Computed values

Crystal  Space group  Case  lab value  Method  Remark  Result
LaSb3O9  #20  -  LaSb3O9 (Cmcm): highest zone-centre phonon 860 cm⁻¹ (powder, FTIR absorption)  SevenNet-l3i5 (machine-learned potential)  without LO-TO splitting  highest optical phonon frequency at Γ 804 cm^-1
Ba3Rh2CrO9  #194  -  -  PBE+U  -  mean atomic volume 13.6 Å³ per atom
Li2V4O9  #15  -  -  PBE+U  -  largest atomic spin magnetic moment 1.080 μB
Y2Cr2O3S3  #115  -  -  PBE  -  density of states N(E) averaged over approximately E_F ± 0.2 eV 0.351 states/eV per atom; spin polarization P close to the Fermi level 93.56 %; largest atomic spin magnetic moment 2.159 μB
FePd9  #187  -  -  PET-OMat-S (machine-learned potential)  -  mean atomic volume 15.1 Å³ per atom
ordered AlP0.5As0.5  #156  -  -  PBEsol  -  electron effective mass m* 0.32 m₀
sulvanite-type Cu3TaSe4  #215  uniaxial strain ∥ [111]: +1.6%  -  PBEsol  -  m_h* (harmonic average over directions) 0.607 m₀; energy difference ΔE with respect to the unstrained lattice 0.896 meV/atom; applied uniaxial stress (σ > 0 for tension) 0.826 GPa
TaVO5  #6  -  -  LDA  doubtful  electron effective mass m* 0.96 m₀
HfO2  #29  pressure: 8 GPa  HfO2 (phase not stated) at ambient pressure: density 10.01 g/cm³  PBE  -  ρ 10.60 g/cc; average nearest-neighbor distance 2.058 Å; closest interatomic contact involving hafnium 2.029 Å
Ti5Se4  #87  (001) biaxial strain, ε = +1.5%  -  PBE  -  mean atomic volume 18.7 Å³ per atom
ZrTiSiGe  Pm  +1.6% uniaxial strain along [010]  -  r²SCAN  -  density of states N(E) averaged over approximately E_F ± 0.4 eV 0.368 states/eV per atom
PtIr3Ge4  #6  -  -  rSCAN  -  density of states N(E) averaged over approximately E_F ± 0.2 eV 0.315 states/eV per atom
ZnO  -  -  band gap 3.37 eV (powder, 10 K, photoluminescence)  PBE+D3(BJ)  -  calculated E_gap 0.81 eV
MnFeGa4O8  #216  -  -  PET-OMat-S (machine-learned potential)  not the ground state  polycrystalline longitudinal elastic wave velocity v_l 6.531 km/s; transverse acoustic velocity v_T in polycrystalline form 3.199 km/s; Debye temperature from elastic constants 478.1 K
Ga2GeSiO7  Cm  -  -  PBEsol  -  wavenumber of the lowest-lying optical phonon at the Brillouin zone centre (negative if imaginary) -47.03 cm^-1
In3GaTeSe3  #156  +2% strain along [11-20], no Poisson relaxation  -  PBE+D3(BJ)  -  average nearest-neighbor distance 2.659 Å; minimum distance from In to its nearest neighbors 2.625 Å; longest In–neighbour distance in the first coordination sphere 2.798 Å
Pb2SiSe4  #14  uniaxial strain ∥ [001]: +3%  Pb2SiSe4 (P21/c): a = 8.567, b = 7.074, c = 13.616 Å (diffraction, on the paper's own axes)  r²SCAN  -  lattice constant a 8.570 Å; cell length b 7.255 Å; lattice parameter c 14.24 Å; ρ 5.970 g/cc; average nearest-neighbor distance 2.460 Å; minimum distance from Se to its nearest neighbors 2.272 Å
RbAgF3  #221  optimized from a Cmmm geometry  -  SevenNet-0 (machine-learned potential)  -  formation energy from the elements -1.84 eV/atom
Li2FeO3  #36  (100) biaxial strain, ε = -2%  -  LDA+U  doubtful: the cells may differ in a second way, such as a distortion that only some of them made, so their differences needn't come from the stated change  largest atomic spin magnetic moment 3.330 μB
PbSi2C2Sn  #156  -  -  PBE  doubtful: it includes the strain energy of another functional's geometry  formation energy from the elements 0.11 eV/atom
NaLiBi2O6  #146  -  -  PW91  -  electron effective mass m* 0.54 m₀
6H-SiC  P63mc  +3% biaxial strain in the (0001) plane  SiC (6H, P63mc): hole mass 1 m_e (p-type, Hall measurements)  WC  -  m_h* (harmonic average over directions) 0.513 m₀
ZrZn  Pm-3m  -  volume 18.56 Å³/atom (diffraction)  PET-OMat-S (machine-learned potential)  -  mean atomic volume 18.6 Å³ per atom
ζ′-Au5Sn  -  (0001) biaxial strain, ε = -1.5%  -  PBE  -  density of states N(E) averaged over approximately E_F ± 0.2 eV 0.260 states/eV per atom; energy difference ΔE with respect to the unstrained lattice 4.434 meV/atom; mean in-plane normal stress in the tension-positive convention -2.638 GPa
CuAu-ordered InGaP2  P-4m2  -  -  PBE  -  mean atomic volume 23.5 Å³ per atom
ordered Ge2.5Si0.5N4  #166  uniaxial strain ∥ [1-100]: -2.4%  -  PET-OMAD-S+D3(BJ) (machine-learned potential)  -  energy difference ΔE with respect to the unstrained lattice 8.086 meV/atom; applied uniaxial stress (σ > 0 for tension) -11.45 GPa
cubic PbHfO3  -  -  PbHfO3 (Pbam): volume 14.10 Å³/atom (100 K, diffraction)  PET-MAD-S 1.6 (machine-learned potential)  -  mean atomic volume 14.1 Å³ per atom
Cd2MgZnS2Se2  #42  -  -  PBE0@PBE  -  calculated E_gap 2.83 eV
WTeMoO9  Amm2  -  -  MACE-MPA-0 (machine-learned potential)  -  mean atomic volume 14.2 Å³ per atom
ZrGeO4  P-4m2  on the lattice of ZrTiO4  -  PBE  -  calculated direct gap E_g,dir 0.780 eV
LaScAl2O6  R32  -  -  PBE  -  electron effective mass m* 2.13 m₀
ZnTiO3  R-3  on the lattice of CdTiO3  unstrained ZnTiO3 (R-3): band gap 3.1 eV  HSE06  -  calculated E_gap 4.68 eV